PBE0@PBE run on NaSbF6 (Fm-3m), -0.8% uniaxial strain along [110] finished: calculated band gap = 8.22 eV
r2SCAN run on strontium ruthenium tin oxide (Sr2RuSnO6) (I4/m, no. 87) finished: calculated band gap = 0.16 eV
r2SCAN run on BaTiO3 (I4/m), -2% biaxial strain in the (001) plane finished: calculated band gap = 2.95 eV; vs lab value: unstrained BaTiO3 (tetragonal, P4mm): band gap 3.3 eV
rSCAN run on PbHfSe2Te2, isolated sheet finished: calculated band gap = 0.00 eV
HSE06 run on CuMnSSe, isolated sheet (remark: not the ground state) finished: calculated band gap = 0.00 eV
GW (G0W0 from PBE) run on α-quartz SiO2, (11-20)-plane biaxial strain: +1.5% finished: calculated band gap = 8.82 eV; vs lab value: unstrained SiO2 (quartz, P3121): band gap 9.0 eV (approximate)
LDA run on InTe (Fm-3m), -1% biaxial strain in the (001) plane finished: calculated band gap = 0.00 eV; vs lab value: unstrained InTe (tetragonal TlSe-type, I4/mcm): band gap 0.4 eV (77 K, scanning tunnelling spectroscopy)
GW (G0W0 from PBEsol) run on cubic BaZrO3 (Pm-3m), +1.5% biaxial strain in the (001) plane finished: calculated band gap = 4.67 eV; vs lab value: unstrained BaZrO3 (perovskite, Pm-3m): band gap 5.0 eV (powder, optical spectroscopy)
PBE0 run on In2PAs (P-4m2) finished: calculated band gap = 1.12 eV
HSEsol run on vanadium tungsten oxide (VWO5) (Pmc21, no. 26) finished: calculated band gap = 0.00 eV
PBE run on intermetallic PdAg3Au2Sn2 (Pm, no. 6), (010)-plane biaxial strain: +0.5% finished: calculated band gap = 0.00 eV
r2SCAN+D4 run on copper oxide (Cu2O) (Pn-3m, no. 224) finished: calculated band gap = 0.79 eV; vs lab value: band gap 2.2 eV (0 K)